DFT results

At the DD-r2SCANH level, Na2H4InO4Cl (P4/nmm) shows a theoretical smallest direct gap of 7.374 eV.
At the LDA level, MgCu7O8 (Cm) shows a density of states within about 0.4 eV of the Fermi level of 1.004 states/eV per atom.
At the rSCAN level, Mg2YSbO6 (R3) (remark: doubtful) shows a hole mass (harmonic mean over directions) of 3.712 m_e.
At the PET-MAD-S 1.6 (machine-learned potential) level, InMgF5 (Immm, #71) shows a formation energy of -3.18 eV/atom.
At the GGA-PBEsol level, SnCaS2 (Imma, #74) shows an energy relative to the P4/mmm order of 25.36 meV/atom.
According to rev-vdW-DF2, HfSSe (C2/m, #12) has a mean electron effective mass of 0.49 m_e.
At the SCAN level, MoW2Se4Te2 (P3m1, #156) (-0.75% isotropic strain within the (0001) plane) shows a hole mass (harmonic mean over directions) of 0.621 m_e.
According to HSE, In4AgCuNi6 (I4/mmm, #139) has a volume of 14.3 Å³/atom.
According to r²SCAN, copper difluoride (Pa-3, #205) has a volume of 10.2 Å³/atom. Measurements on CuF2 (P21/c) find a volume of 11.57 Å³/atom (diffraction).
At the r²SCAN level, InBa8N4 (R-3m, #166) (lattice fixed to that of Sr8InN4) (remark: doubtful: the average over energy may be far from the value at the Fermi level itself, and can even change the other way) shows a density of states within about 0.4 eV of the Fermi level of 0.485 states/eV per atom.
According to GGA-PBEsol, sodium hexafluorotantalate (P4_2/mcm, #132) (shear strain of +2.25% between the [001] and [110] directions) (remark: doubtful) has a mean electron effective mass of 6.39 m_e.
At the r²SCAN level, CoPt2TiGe2 (P-6m2, #187) (remark: doubtful; without LO-TO splitting) shows a highest zone-center phonon frequency of 251 cm-1.